Task: estimate the PET-MAD-S 1.6 (machine-learned potential) result for Cd6SSeTe4 [P3m1].
Answer: elastic tensor component C44 5.88 GPa, ν_VRH 0.393, longitudinal wave velocity of the polycrystalline aggregate 3.116 km/s, aggregate shear-wave velocity VS 1.309 km/s and Debye temperature (elastic) 138.3 K

Task: estimate the hybrid DFT (HSE06) result for monoclinic GaAlIn₂As₂Sb₂ [#6].
Answer: calculated E_gap 0.53 eV

Task: estimate the hybrid DFT (HSE06) result for tetragonal Ag₃LiPd₂Y₆ [#107].
Answer: volume 23.4 Å^3/atom

Q: What does DFT (r2SCAN) give for orthorhombic Pd₂V [#71] (uniaxial strain ∥ [001]: -1.6%)?
A: The a-axis lattice constant is 2.717 Å, the cell parameter along the b axis is 3.814 Å, the unit cell dimension c is 8.130 Å, the ρ is 10.40 g/cm^3, the average nearest-neighbor distance is 2.671 Å and the d_min(V–first shell) is 2.693 Å.
When Pd2V (Immm) is measured, a = 2.75, b = 3.751, c = 8.25 Å (diffraction, on the paper's own axes).

Task: estimate the SCAN+rVV10 result for tetragonal BaCsP [#129].
Answer: ΔEf -0.85 eV per atom

Q: What does optB86b-vdW give for orthorhombic TiZrHf₂N₄ [#25]?
A: The calculated E_gap is 0.00 eV.

Q: What does hybrid DFT (HSE06) give for triclinic Cu₂SrSiS₃Se [#1] (under biaxial strain of +0.8% in the (001) plane)?
A: The calculated E_gap is 2.62 eV.

Task: estimate the SG4 result for monoclinic CuRhTi [#15].
Answer: volume 13.6 Å^3/atom

Q: What does SCAN+rVV10 give for SrMgCdH6 [P312]?
A: The volume is 13.3 Å^3/atom.

Q: What does vdW-DF-cx give for SbGa4As5 [R3m]?
A: The calculated E_gap is 0.00 eV.

Q: What does MACE-MPA-0 (machine-learned potential) give for orthorhombic Bi₃Ba₂ [#71] (under biaxial strain of -2% in the (001) plane)?
A: The volume is 38.6 Å^3/atom.
Experiment gives unstrained Bi3Ba2 (Immm) a volume of 38.43 Å³/atom (293 K, diffraction).

Q: What does MACE-MPA-0 (machine-learned potential) give for trigonal GaZn₂ [#164]?
A: The ΔEf is 0.03 eV per atom.

Q: What does DFT (LDA) give for Sn3S2BrCl [Cm] (on the lattice of Pb3S2BrCl)?
A: The calculated E_gap is 0.71 eV.

Q: What does PET-MAD-S 1.6 (machine-learned potential) give for monoclinic Na₃Fr₂Br₅ [#12]?
A: The bulk modulus is 15 GPa.

Q: What does DFT (PBEsol) give for Pd3Sn [Pmmn]?
A: The lowest optical phonon frequency at Γ (imaginary shown as negative) is 69.94 cm⁻¹.

Q: What does hybrid DFT (HSE06) give for CaAuCuGe2 [I-4m2]?
A: The lowest optical phonon frequency at Γ (imaginary shown as negative) is 41.19 cm⁻¹.

Q: What does PET-OMat-S (machine-learned potential) give for Cs4SSe [P4/mmm]?
A: The elastic tensor component C44 is 4.65 GPa, the ν_VRH is 0.306, the longitudinal wave velocity of the polycrystalline aggregate is 2.380 km/s, the aggregate shear-wave velocity VS is 1.257 km/s and the Debye temperature (elastic) is 114.3 K.

Task: estimate the DFT (r2SCAN) result for TiZn2Ge [P4/mmm] (on the lattice of HfZn2Ge).
Answer: ρab (phonon-limited, 300 K) 13.85 μΩ-cm, c-axis resistivity due to electron-phonon scattering at 300 K 17.11 μΩ-cm, electron-phonon coupling strength λ 0.285 and electron MFP at 300 K 10.07 nm

Q: What does hybrid DFT (HSE06) give for BeGePAs [I212121]?
A: The volume is 18.5 Å^3/atom.

Task: estimate the hybrid DFT (HSE06) result for tetragonal ZnAgZr₂ [#123].
Answer: ΔEf -0.10 eV per atom

Task: estimate the DFT (LDA) result for half-Heusler ZnLiP (under biaxial strain of -1% in the (111) plane).
Answer: calculated E_gap 1.13 eV
Experimentally, unstrained ZnLiP (F-43m) has a band gap of 2.04 eV (optical measurement at room temperature).

Task: estimate the r²SCAN+SOC result for tetragonal NaSrBa₂ [#99] (cell parameters taken from Ba₂SrCa).
Answer: calculated E_gap 0.00 eV

Q: What does DFT (PBEsol) give for hexagonal BeLiP [#194] (remark: without LO-TO splitting)?
A: The highest optical phonon frequency at Γ is 568 cm⁻¹.

Task: estimate the HSE12s result for Ba10InGa [I4/mmm].
Answer: D(E) averaged from about 0.4 eV below to about 0.4 eV above EF 1.291 states/eV per atom, highest Gamma-point phonon wavenumber of the calculated cell 97.16 cm⁻¹ and ΔH_mix relative to Ba₅Ga (P4/mmm) and Ba₅In (P4/mmm) 3.299 meV atom⁻¹

Task: estimate the DFT (r2SCAN) result for rhombohedral Bi₆O₈S [#148].
Answer: volume 18.7 Å^3/atom

Task: estimate the DFT (PBEsol) result for VMoGe4 [C2/m].
Answer: lowest optical phonon frequency at Γ (imaginary shown as negative) 138.9 cm⁻¹

Q: What does DFT (r2SCAN) give for trigonal B₂Al₄N₃As₃ [#156]?
A: The volume is 14.0 Å^3/atom.

Q: What does GFN1-xTB (tight binding) give for Al3PAs2 [P3m1]?
A: The volume is 21.5 Å^3/atom.

Task: estimate the DD-RSH-CAM result for NaAgGa2S2Te2 [C2].
Answer: calculated direct band gap 2.576 eV

Task: estimate the vdW-DF-cx result for tetragonal SrC₂ [#139] (under biaxial strain of -2.4% in the (110) plane).
Answer: volume 18.1 Å^3/atom
As measured, unstrained SrC2 (I4/mmm) has a volume of 19.09 Å³/atom (diffraction).

Task: estimate the DD-PBE0 result for BaSrCaAs2 [Cmc21].
Answer: calculated direct band gap 1.966 eV

Task: estimate the DFT (r2SCAN) result for Ta5WCN5 [P3m1].
Answer: ρ 15.03 g/cm^3, average nearest-neighbor distance 2.198 Å, a-axis lattice constant 2.944 Å, unit cell dimension c 17.23 Å and mean distance between the tungsten site and the 6 closest atoms 2.189 Å